Computed values

The neutral H interstitial in ordered KTa₀.₅Nb₀.₅O₃ (P4/mmm) (40-atom cell) was studied in DFT (PBEsol), where its maximum atomic displacement in the host lattice equals 0.197 angstrom.

Within PBE+D3(BJ), ZrNBr (R-3m) is found to have a reciprocal of the direction-averaged inverse hole effective mass of 0.872 mₑ.

Within DFT (PBE), a neutral O vacancy (next to 2 Zr) in Pb2ZrTiO6 (Pmm2) (30-atom cell, from the pure elements) (remark: doubtful: it includes the strain energy of another functional's geometry) is found to have a defect formation energy of 5.0 eV.

The (110) surface of AgBiO₂ (Pmc2₁) (10.6 Å film) was studied in DFT (PBE), where its E_vac − E_VBM equals 4.3 eV.

A two-dimensional crystal of InS (P6₃/mmc) (3 layers) was studied in PBE0@PBE, where its E_vac − E_CBM equals 4.2 eV.

Within MACE-MPA-0 (machine-learned potential), HfCoNiSi₂ (I-4m2) (remark: without LO-TO splitting) is found to have a highest optical phonon frequency at Γ of 478 1/cm.

The (11-20) surface of ordered Cd₀.₅Zn₀.₅Se (R3m) (16.8 Å film) was studied in DFT (r2SCAN), where its computed band gap equals 1.6 eV. Measurements on bulk Cd0.5Zn0.5Se (alloy, F-43m) find a band gap of 2.1 eV (experimental value quoted from Adachi's 2009 compilation).

The (110) surface of B2 ScRu (Pm-3m) (4.5 Å film) was studied in DFT (PBE), where its E_surf equals 1.9 J m⁻².

Neutral Fe on the As site in Na₂FeZnAs₂ (P-4m2) (24-atom cell) was studied in DFT (PBEsol) (remark: not the ground state), where its average outward breathing displacement of the defect's nearest neighbours equals -0.043 angstrom and its maximum atomic displacement in the host lattice equals 0.113 angstrom.

Within DFT (PBE), the (010) surface of BiSb₃SeTe₅ (Cm) (4.3 Å film) is found to have an average nearest-neighbour interatomic distance of 2.758 angstrom, a height difference between the highest and lowest nuclei in the film of 5.051 angstrom and a shortest interatomic contact of 2.585 angstrom.

Within CHGNet 0.3.0 (machine-learned potential), ordered Al₀.₂₅Ga₀.₇₅N (Pm-3m) is found to have a volume per atom of 10 Å3/atom.

Within DFT (PBE), Ti-site vanadium in C14 Laves phase TiFe₂ (P6₃/mmc) (25% V) (remark: doubtful) is found to have an average DOS within approximately ±0.4 eV of the Fermi level of 1.286 states/eV per atom, a spin polarization P close to the Fermi level of -7.72 %, a total magnetization of the cell of 3.202 Bohr magnetons and a largest local magnetic moment (spin contribution) of 0.777 Bohr magnetons.

A two-dimensional crystal of BN (Fmm2) (1 layer) was studied in DFT (PBE), where its E_vac − E_CBM equals 1.2 eV. Measurements on BN (cubic, F-43m) find an electron affinity of -0.3 eV.

Ba₆N₂BiSb (P-6m2) was studied in HSE03, where its computed band gap equals 1.2 eV.

The (001) surface of CrMnAlSb (P2₁) (9.9 Å film) was studied in DFT (PBE), where its computed band gap equals 0.0 eV.

Within DFT (PBE), the (10-10) surface of Sc₂GaN₃ (P-3m1) (8.2 Å film) is found to have an average nearest-neighbour interatomic distance of 2.035 angstrom, a height difference between the highest and lowest nuclei in the film of 7.131 angstrom and a shortest interatomic contact of 1.913 angstrom.

A two-dimensional crystal of WSeTe (P-3m1) (2 layers) was studied in rev-vdW-DF2, where its average nearest-neighbour interatomic distance equals 2.617 angstrom, its distance between the outermost atomic planes equals 10.34 angstrom and its mean interlayer spacing ⟨d⟩ equals 6.829 angstrom.

The (11-20) surface of Ta₂C (R-3m) (4.6 Å film) was studied in SevenNet-0 (machine-learned potential), where its E_surf equals 2.8 J m⁻².

The (11-20) surface of Ga2PSb (R3m) (4.1 Å film) was studied in PBE+D4, where its E_vac − E_VBM equals 5.2 eV.

The (110) surface of rock-salt ZrN (6.4 Å film) was studied in DFT (LDA) (remark: doubtful: it includes the strain energy of another functional's geometry), where its E_surf equals 3.2 J m⁻².

Within DFT (PBE), LiCuZr₄S₈ (I-4m2) is found to have an average DOS within approximately ±0.4 eV of the Fermi level of 0.384 states/eV per atom.

Within DFT (PBE), the (100) surface of InAlO3 (C2/m) (12.6 Å film) (remark: doubtful: it includes the strain energy of another functional's geometry) is found to have an E_surf of 0.4 J m⁻².

Within DFT (PBEsol), Ge₇C (P-43m) is found to have a lattice parameter along the a axis of 5.415 angstrom.

The (010) surface of In₂AlPAs₂ (Cm) (8.4 Å film) was studied in HSE06@PBE, where its computed minimum direct energy gap equals 1.867 eV.